Calculated properties

HSE06 hybrid DFT predicts that trigonal bismuth trifluoride has an E<sub>form</sub> of -2.41 eV/atom. In the lab, BiF3 (phase not stated) shows a formation enthalpy of -216 kcal/mol (298 K).

PBEsol+DMFT gives rhombohedral RuPtAl<sub>4</sub> [R-3m, rhombohedral] a largest long-lived d-shell local moment in the paramagnetic state of 0.031 Bohr magnetons and a largest instantaneous d-shell moment m<sub>inst</sub> of 1.340 Bohr magnetons.

DFT (PBEsol) predicts that ruthenium incorporated on the silicon sublattice in beta-molybdenum disilicide [P6<sub>2</sub>22, hexagonal] (1 in 18) has an energy of substitution of 2.12 eV.

HSE06 hybrid DFT predicts that the (100) surface of Ta3Mo [Pmma] (6.9 Å film) has an electron work function of 4.89 eV.

r2SCAN meta-GGA predicts that the (110) surface plane of cubic VCrIrSi [F-43m, cubic] (8.2 Å film) (remark: doubtful) has an electron work function of 4.75 eV.

DFT (PBEsol) predicts that hexagonal Zr<sub>3</sub>PtPd<sub>2</sub>Zn<sub>3</sub> [P-62m, hexagonal] has a bulk modulus of 145 GPa.

r²SCAN+SOC predicts that the (10-10) surface plane of hexagonal HfAu<sub>2</sub>Al [P6<sub>3</sub>/mmc, hexagonal] (11.4 Å film) (remark: doubtful) has a N(E) within ~0.2 eV of E<sub>F</sub> of 0.469 states/eV per atom.

DFT-LDA predicts that lead incorporated on the tantalum sublattice in M'-type yttrium tantalate (1 in 4) has a computed largest eigenvalue gap in the neighborhood of the Fermi level of 2.736 eV and a computed HOMO-LUMO gap of 0.000 eV. When YTaO4 (P2/c) is measured, the optical gap is 5.1 eV (at an unstated temperature, from absorption and luminescence, on a powder).

WC predicts that a neutral missing gallium atom (site 3 of 6) in monoclinic Ga<sub>6</sub>AlN<sub>7</sub> [Cm, monoclinic] (28-atom cell, from the pure elements) (remark: doubtful: it includes the strain energy of another functional's geometry) has a ΔE<sub>f</sub> of 7.71 eV.

r2SCAN meta-GGA gives the (010) surface plane of monoclinic La<sub>2</sub>PtSi<sub>2</sub> [C2/m, monoclinic] (4.3 Å film) an electron work function of 2.37 eV.

EV93 predicts that monoclinic SnGeS<sub>2</sub>Se<sub>2</sub> [P2<sub>1</sub>/m, monoclinic] has a computed min. direct gap of 0.778 eV.

AM05 gives cubic Cr<sub>4</sub>CuTe<sub>8</sub> [F-43m, cubic] a magnetic moment of 0.81 μ_B/atom.

PET-MAD-S 1.6 (machine-learned potential) predicts that tetragonal Sn<sub>3</sub>Pb<sub>5</sub>S<sub>2</sub>Se<sub>4</sub>Te<sub>2</sub> [I4/mmm, tetragonal] (remark: doubtful: the cell and its end members may not have kept one structure) has a ΔH<sub>mix</sub> relative to Sn<sub>4</sub>SSe<sub>2</sub>Te (P4/mmm) and Pb<sub>4</sub>SSe<sub>2</sub>Te (P4/mmm) of 8.472 meV atom⁻¹.

PBEsol+DMFT gives tetragonal MgZr<sub>3</sub>Co<sub>2</sub> [P4/mmm, tetragonal] a largest long-lived d-shell local moment in the paramagnetic state of 0.440 Bohr magnetons, a largest instantaneous d-shell moment m<sub>inst</sub> of 1.488 Bohr magnetons and a m*/m<sub>band</sub> of 1.410.

M08-HX gives lead incorporated on the tin sublattice in monoclinic Sr<sub>2</sub>CaSnTe<sub>4</sub> [P2/m, monoclinic] (1 in 4) a computed largest eigenvalue gap in the neighborhood of the Fermi level of 4.222 eV and a computed HOMO-LUMO gap of 4.222 eV.

r2SCAN meta-GGA gives chromium incorporated on the vanadium sublattice in orthorhombic Rb<sub>2</sub>VAs<sub>2</sub> [Ibam, orthorhombic] (1 in 6) a net spin magnetization integrated over the cell of 7 Bohr magnetons and a largest atomic spin magnetic moment of 2.772 Bohr magnetons.

BEEF-vdW gives tetragonal Sc<sub>4</sub>CoNi<sub>3</sub> [P4/mmm, tetragonal] a N(E) within ~0.2 eV of E<sub>F</sub> of 0.628 states/eV per atom, a spin polarization around the Fermi energy of 1.93 % and a largest atomic spin magnetic moment of 0.568 Bohr magnetons.

PET-MAD-S 1.6+D3(BJ) (machine-learned potential) gives monoclinic Li<sub>2</sub>CaBr<sub>4</sub> [C2/m, monoclinic] a G<sub>VRH</sub> of 6.11 GPa, an E<sub>Hill</sub> of 16.12 GPa, a Poisson's ratio (Hill) of 0.321, an aggregate compressional wave velocity V<sub>P</sub> of 2.678 km/s, a S-wave velocity of the polycrystalline material of 1.376 km/s and a Debye temperature from elastic constants of 152.1 K.

r2SCAN meta-GGA predicts that a 2D sheet of In<sub>8</sub>Te<sub>2</sub>Se<sub>3</sub>S<sub>3</sub> (remark: doubtful) has an ionization energy of 5.76 eV.

HSE06 hybrid DFT gives triclinic AgPt<sub>3</sub>Au<sub>4</sub>Al<sub>8</sub> [P1, triclinic] a mean atomic volume of 16.6 Å³/atom.

PET-OMat-S (machine-learned potential) gives phosphorus incorporated on the sulfur sublattice (4-fold site) in orthorhombic Bi<sub>2</sub>OS<sub>2</sub> [Cmme, orthorhombic] (1 in 12) (remark: doubtful: it includes the strain energy of another functional's geometry) an energy of substitution of 1.49 eV.

r²SCAN+rVV10 predicts that oxygen incorporated on the nitrogen sublattice in hexagonal Ti<sub>4</sub>InBiN<sub>2</sub> [P-6m2, hexagonal] (1 in 8) has an energy of substitution of -1.04 eV.

r2SCAN meta-GGA predicts that tetragonal CaRhP [I4<sub>1</sub>md, tetragonal] has a mean atomic volume of 19.0 Å³/atom.

r2SCAN meta-GGA predicts that monoclinic In<sub>3</sub>Ga<sub>3</sub>P<sub>2</sub>As<sub>4</sub> [Pm, monoclinic] has an E<sub>form</sub> of -0.40 eV/atom.

DFT (PBEsol) gives hexagonal Ca<sub>2</sub>LaGa<sub>6</sub> [P6/mmm, hexagonal] an elastic constant C<sub>33</sub> of 63.08 GPa, an elastic constant C<sub>44</sub> of 39.55 GPa, a Poisson's ratio (Hill) of 0.218, an aggregate compressional wave velocity V<sub>P</sub> of 4.611 km/s, a S-wave velocity of the polycrystalline material of 2.769 km/s and a Debye temperature from elastic constants of 322.8 K.

DFT (PBEsol) gives the (100) surface plane of PbFCl-type NdSF (9.7 Å film) a surface energy per unit area of 0.80 J m-2.

BEEF-vdW predicts that platinum incorporated on the nickel sublattice (site 3 of 4) in tetragonal PdNi<sub>7</sub> [P4/mmm, tetragonal] (14.3% Pt) has a N(E) within ~0.4 eV of E<sub>F</sub> of 1.457 states/eV per atom, a spin polarization around the Fermi energy of -60.87 %, a net spin magnetization integrated over the cell of 4.425 Bohr magnetons and a largest atomic spin magnetic moment of 0.722 Bohr magnetons.

optB86b-vdW predicts that a neutral oxygen interstitial defect in monoclinic Cr<sub>7</sub>Se<sub>8</sub> [C2/m, monoclinic] (30-atom cell) has a N(E) within ~0.4 eV of E<sub>F</sub> of 0.640 states/eV per atom, a spin polarization around the Fermi energy of 0.60 %, a net spin magnetization integrated over the cell of 6.602 Bohr magnetons and a largest atomic spin magnetic moment of 3.194 Bohr magnetons.

DFT (PBEsol) gives a neutral vacancy in β-mercury (32-atom cell) a N(E) within ~0.4 eV of E<sub>F</sub> of 0.221 states/eV per atom.

r2SCAN meta-GGA predicts that the (100) surface plane of tetragonal BaSrBiF<sub>2</sub> [I4mm, tetragonal] (6.2 Å film) (remark: doubtful) has a N(E) within ~0.2 eV of E<sub>F</sub> of 0.459 states/eV per atom.

r2SCAN meta-GGA predicts that the (100) surface plane of tetragonal Au<sub>5</sub>Ag<sub>2</sub>Cu [I4/mmm, tetragonal] (4.0 Å film) has a N(E) within ~0.2 eV of E<sub>F</sub> of 0.334 states/eV per atom.

WC gives neutral selenium on the phosphorus site in rhombohedral SrLaPSe [R3m, rhombohedral] (28-atom cell, from the pure elements) (remark: doubtful: it includes the strain energy of another functional's geometry) a ΔE<sub>f</sub> of -1.54 eV.